compound, space group, system, functional, remark, result, experimental value
Mg3TeSe2, Immm, "biaxial ε_∥ = +2%, (010) plane", WC, -, directionally averaged hole effective mass (harmonic mean) 0.518 m₀; strain-induced change in total energy 7.144 meV atom⁻¹; ⟨σ_∥⟩ (tension positive) 2.388 GPa, -
CdCu4O5, I4/mmm, -, DFT-PBEsol, -, "near-Fermi-level density of states (DOS, window half-width ≈ 0.2 eV) 0.581 states/eV per atom", -
MgHf2C, R3m, -, DFT-PBEsol, -, compression modulus 102 GPa, -
Pd9Cr2Zr, P4/mmm, -, PET-OMat-S (machine-learned potential), -, compression modulus 142 GPa, -
D022 Al3Nb, -, "biaxial ε_∥ = +2%, (110) plane", DFT-PBEsol, -, average volume per atom 16.2 Å3/atom, -
ScCoAlGa, Cmc21, -, DFT-r2SCAN, -, average volume per atom 15.5 Å3/atom, -
Mn3FeNi2, P4/mmm, -, MACE-MPA-0 (machine-learned potential), -, polycrystalline shear modulus in the Voigt-Reuss-Hill approximation 63.35 GPa; Hill-averaged Young's modulus 165.2 GPa; elastic constant C11 164.1 GPa; elastic constant C12 125.2 GPa; elastic constant C13 127.4 GPa; elastic constant C33 177.9 GPa, -
Zn8NbMn3, P3m1, -, PBEsol+DMFT, -, largest persistent d-electron local moment in the paramagnet 3.596 Bohr magnetons; largest unscreened (instantaneous) d-shell local moment 3.698 Bohr magnetons, -
Rh2B3, P63/mmc, -, r²SCAN+rVV10, -, "near-Fermi-level density of states (DOS, window half-width ≈ 0.2 eV) 0.394 states/eV per atom", -
Cr3Al4In4, Cm, -, DFT-PBEsol, not the ground state, "near-Fermi-level density of states (DOS, window half-width ≈ 0.4 eV) 0.576 states/eV per atom; spin polarization P close to the Fermi level -16.29 %; largest local spin magnetic moment μ_spin 2.540 Bohr magnetons", -
Sn2Mn2Y, I4/mmm, -, DFT-PBEsol, not the ground state, "near-Fermi-level density of states (DOS, window half-width ≈ 0.2 eV) 0.678 states/eV per atom; spin polarization P close to the Fermi level -22.47 %; largest local spin magnetic moment μ_spin 2.455 Bohr magnetons; magnetocrystalline anisotropy energy E_MCA (positive favors an easy axis) 0.256 meV atom⁻¹; magneto-crystalline anisotropy energy (MAE) per volume (positive values favour an easy axis) 2.078 MJ/m³; orbital moment of the most magnetic element 0.017 Bohr magnetons", -
La2Zr2O7, Fd-3m, at 6 GPa, HSE12, -, average volume per atom 13.7 Å3/atom, La2Zr2O7 (Fd-3m) at ambient pressure: volume 14.26 Å³/atom (diffraction)
NiCoFe2Ge8, Immm, "biaxial ε_∥ = +0.8%, (010) plane", DFT-PBEsol, -, a-axis lattice constant 6.130 Å; b-axis length 8.038 Å; c 8.119 Å; density 6.728 g/cm^3; ⟨d_NN⟩ 2.291 Å; shortest Ni–neighbor distance in the first coordination shell 2.293 Å, -
ClF5, Cmc21, -, r²SCAN+D3(BJ), doubtful: two programs disagree under rev-vdW-DF2, average volume per atom 13.3 Å3/atom, -
In2O2ClBr, Pmm2, on the lattice of Tl2O2ClBr, HSE06+D3, -, ⟨d_NN⟩ 2.315 Å; average distance from the In site to its first coordination shell 2.285 Å, -
Pd2B, Pnnm, under uniaxial strain of -1.6% in the [010] direction, AM05, -, "near-Fermi-level density of states (DOS, window half-width ≈ 0.2 eV) 0.280 states/eV per atom", -
CoPtFe3Mn, Pmm2, -, TM, doubtful, "near-Fermi-level density of states (DOS, window half-width ≈ 0.2 eV) 0.832 states/eV per atom; spin polarization P close to the Fermi level -11.75 %; largest local spin magnetic moment μ_spin 2.609 Bohr magnetons", -
Ga2Fe2Te5, P-3m1, -, DFT-HSE06, not the ground state, largest local spin magnetic moment μ_spin 3.544 Bohr magnetons, -
ScGeBiTe4, -, "sheet, +0.5% biaxial strain in its plane", mTASK, doubtful, ionization potential 6.03 eV, -
TaZr2Ge6, C222, -, DFT-r2SCAN, -, average volume per atom 17.3 Å3/atom, -
Co3Pt2Al3, R-3m, -, MACE-MPA-0 (machine-learned potential), -, elastic constant C11 291.4 GPa; elastic constant C12 177.1 GPa; elastic constant C13 111.5 GPa; elastic constant C33 289.2 GPa; elastic constant C44 4.06 GPa, -
GdBi2O4Cl, P4/mmm, -3% biaxial strain in the (001) plane, DFT-PBEsol, -, lowest ω_opt(Γ) (< 0 if imaginary) 60.66 cm-1, -
Ga2IBr, C2/m, "(001) biaxial strain, ε_∥ = -2.4%, ε_⊥ = 0", HSE06+D3, -, ⟨d_NN⟩ 2.530 Å; shortest Br–neighbor distance in the first coordination shell 2.546 Å; longest Br–X distance (X = first-shell neighbor) 2.547 Å, -
Cu3NiCo, Imm2, -, DFT-PBEsol, -, "near-Fermi-level density of states (DOS, window half-width ≈ 0.2 eV) 0.990 states/eV per atom; spin polarization P close to the Fermi level -60.98 %; largest local spin magnetic moment μ_spin 1.561 Bohr magnetons", -